Formula	Symmetry	System	Method	Remark	Result	experiment
Ta2LaGe2	I4/mmm	+0.75% (100) biaxial strain	r²SCAN	-	c-axis lattice parameter 12.31 Å; mass density 10.31 g cm⁻³; mean nearest-neighbour distance 2.782 Å; shortest center-to-vertex distance in the La coordination polyhedron 3.199 Å; largest La–ligand distance in the first coordination shell 3.199 Å; strain perpendicular to the (100) plane -0.901 %	-
CaMnSb2	P4/nmm	-1.5% biaxial strain in the (001) plane	TASK	-	net magnetic moment μ 0.00 μB/atom	-
orthorhombic MnCoSi	Pnma	+1% biaxial strain in the (001) plane	PBEsol+DMFT	-	calculated band gap 0.00 eV	-
SnNaF2Cl	P21/m	-	HSE06	-	formation energy -2.15 eV per atom	-
Hf3Si3N8	R3	+4.5% biaxial strain in the (0001) plane, other dimensions held	MS2	doubtful	hole effective mass mh* harmonically averaged over directions 2.427 m₀	-
BeHg3S4	I-42m	-	r²SCAN	-	hole effective mass mh* harmonically averaged over directions 0.237 m₀	-
Ga5Sb2AsTe3	Pmm2	-	PBEsol	-	V/N 28.6 Å3/atom	-
BaBiAsO6	P312	-	PBEsol	without LO-TO splitting	highest phonon wavenumber at q = 0 (without LO–TO splitting) 637 cm-1	-
GaAl3P2Sb2	Amm2	-1% uniaxial strain along [001]	PBEsol	-	hole effective mass mh* harmonically averaged over directions 0.208 m₀; E_strained − E_unstrained 0.515 meV per atom; longitudinal stress in uniaxial tension (+) or compression (−) -0.669 GPa	-
InAuNb	P63/mmc	-	PBEsol+DMFT	-	largest persistent d-electron local moment in the paramagnet 0.414 μB; largest instantaneous d-electron local moment 1.844 μB; quasiparticle mass enhancement 1.280	-
C2H7N3O2	P-1	+2.4% biaxial strain in the (010) plane, other dimensions held	HSE06+D3	doubtful	hole effective mass mh* harmonically averaged over directions 3.970 m₀	-
antimony sesquioxide	P63mc	pressure: 12 GPa	HSE06	-	V/N 12.5 Å3/atom	Sb2O3 (Fd-3m) at ambient pressure: volume = 17.17 Å³/atom (diffraction)
Al2Mg2Se5	P-3m1	[1-100], [0001] shear strain component = +3%	LDA	-	calculated smallest valence-to-conduction band gap at the same k-point 1.087 eV	-
CuNa5N2	I4/mmm	+0.5% uniaxial deformation along [001]	PBEsol	-	V/N 23.0 Å3/atom	-
Sn4CuMnSc2	Amm2	-	LDA	-	net magnetic moment μ 0.25 μB/atom	-
BaCa2ZnSnSiO8	P3	-	rigid-ion Morse (force field)	-	V/N 13.6 Å3/atom	-